Compound & Space group & System & Functional & Result & expt. \\
\hline
LuSeF & I4/mmm & - & DFT-r2SCAN & volume per atom 23.7 Å^3/atom & - \\
Rb2AgVSe4 & Fddd & - & r2SCAN+rVV10 & volume per atom 30.1 Å^3/atom & volume = 30.71 Å³/atom (diffraction) \\
PbHf(BO3)2 & R-3 & - & r2SCAN with spin-orbit coupling & r²SCAN spin-splitting energy ΔE at the VBM 0.000 meV; Rashba parameter at the VBM (r2SCAN) 0.00 eV Å; CB-edge spin splitting Δ_c from r2SCAN 0.000 meV; Rashba coupling strength α_R at the bottom of the conduction band in r2SCAN 0.00 eV Å; valley splitting energy at the top of the valence band with the r2SCAN meta-GGA 0.000 meV & - \\
strontium tungsten oxide & I41/amd & - & DFT-r2SCAN & ρ 5.49 g cm⁻³; energy above the lowest-energy combination of other phases 49 meV atom⁻¹; E_coh 6.36 eV atom⁻¹ & SrWO4 (scheelite, I41/a): density = 6.35 g/cm³ (calculated from X-ray cell) \\
AgGd3O6 & P-1 & - & r2SCAN+rVV10 & formation energy -2.92 eV atom⁻¹ & - \\
defect chalcopyrite cadmium indium telluride & - & - & DFT-PBE & volume per atom 37.3 Å^3/atom & volume = 34.10 Å³/atom (diffraction) \\
calcium ferrate(IV) & P21/m & double counting: following, kelvin: 600 & PBEsol+DMFT at 600 K with no U on the anions & magnetic-ion PDOS normalized to the total DOS at the poorer DMFT gap edge (0 when the gap is absent or determined by a wide band) 44 % & - \\
tetragonal strontium hafnium oxide & - & - & r2SCANh & calculated energy band gap 5.57 eV & SrHfO3 (cubic perovskite, Pm-3m): band gap = 6.1 eV \\